Calculated properties

crystal, space group, case, method, remark, result, measured
t-Se, -, "ε_[11-20] = -1.5%, uniaxial", PBE+D3(BJ), -, mean ε_trans 0.346 %, -
ErNbO2, R-3m, -, SevenNet-l3i5 (machine-learned potential), -, V/N 12.7 Å³/atom, -
In2NAs, P3m1, -1.5% biaxial strain parallel to (10-10), PBEsol, -, V/N 21.0 Å³/atom, -
InGa3N4, P6_3mc, +1.12% [1-100]/[0001] shear strain, PBE0@PBE, -, calculated lowest direct band-gap energy E_dir 2.932 eV, "InGa3N4 (alloy, P63mc): band gap 2.55 eV (film, 105 nm, 295 K, optical transmission)"
CsNiSnO4, P2_1, -, PBE+U, -, lattice parameter a 5.731 Å; b-axis lattice constant 9.866 Å; cell parameter along the c axis 5.736 Å; lattice parameter β (conventional cell) 119.9 deg, -
antifluorite Li2Se, Fm-3m, -, PBEsol, -, mass density 2.933 g/cm3; avg. NN distance rNN 2.575 Å; lattice parameter a 5.946 Å; mean bond length between the Li site and its 4 nearest neighbours 2.575 Å, "density 2.91 g/cm³, a = 6.001 Å (anti-fluorite, 298 K)"
InGaAl2Sb4, Cm, "ε_[001] = -0.5%, uniaxial", PBEsol, -, calculated Eg 0.42 eV, -
LiScO2, P4_12_12, -, HSE06, -, calculated lowest direct band-gap energy E_dir 5.919 eV, -
LiAuB2C2, P-3m1, -, PBEsol, -, formation enthalpy 0.09 eV per atom, -
α-GeSe, Pnma, -, rev-vdW-DF2, -, CBM effective mass 0.22 m0, -
Ru2CoPdSi8, R3m, at 9 gigapascals, PBEsol, -, D(E) averaged from about 0.4 eV below to about 0.4 eV above EF 0.336 states/eV per atom, -
In4Se3S, -, "atomically thin sheet, +1% in-plane biaxial strain", HSE06@PBE, doubtful, E_vac − E_VBM 6.37 eV, -